Compound, Symmetry, Case, measured, Functional, Volume [Å³ per atom]
CuAu-I Al0.5Ga0.5As, -, (110)-plane biaxial strain: -3%, -, SevenNet-0+D3(BJ) (machine-learned potential), 22.2
La2CoO4, I4/mmm, -, La2CoO4 (Cmce): volume = 13.50 Å³/atom (diffraction), PBEsol, 12.8